Al2 Co3 Ir2 Pt1 (Pmmm), ε_biax = +1% in the (001) plane
functional: r2SCAN meta-GGA
net moment: 0.82 μB/atom

hexagonal BaTiSe₃
functional: LAK
calculated band gap: 0.00 eV
experiment: band gap = 0.2 eV (polarised FTIR transmission)

Au2 Cd1 Ge1 Se3 Te1 (Cm)
functional: DFT (PBEsol)
energy of formation: -0.13 eV/atom

Ag1 Bi1 Sn1 (I4mm)
functional: BEEF-vdW
volume: 26.8 Å³/atom

Ir2 Si2 U1 (P4/nmm)
functional: DFT (PBEsol)
remark: not the ground state
density of states within about 0.2 eV of the Fermi level: 1.524 states/eV per atom
spin polarisation near the Fermi level: 70.22 %
largest spin moment on one atom: 1.126 μB
experiment: ordered moment = 0.1 μB (CaBe2Ge2 type, for U, neutron diffraction)

Co2 Mg1 (Fd3̄m), moments at tetrahedral angles
functional: WC
net moment: 0.00 μB/atom

Au4 Ni3 (Cm)
functional: PET-OMat-S (machine-learned potential)
remark: without LO-TO splitting
top optical phonon: 192 cm-1

O1 Se3 Te1 (P1), P = 4 GPa
functional: r2SCAN meta-GGA
calculated band gap: 0.88 eV

Hf1 Nb1 Se6 Sr2 (P4/mmm)
functional: optB88-vdW
volume: 27.5 Å³/atom

MgY2Ni9 (R3m), +1.5% biaxial strain in the (10-10) plane, other dimensions held
functional: r2SCAN meta-GGA
density of states within about 0.4 eV of the Fermi level: 0.847 states/eV per atom
spin polarisation near the Fermi level: -42.56 %
largest spin moment on one atom: 0.427 μB

Hf4MgN2S (P-6m2)
functional: MS0
volume: 15.5 Å³/atom

Mo1 N4 Ti3 (R3̄m)
functional: MACE-MPA-0 (machine-learned potential)
remark: without LO-TO splitting
top optical phonon: 542 cm-1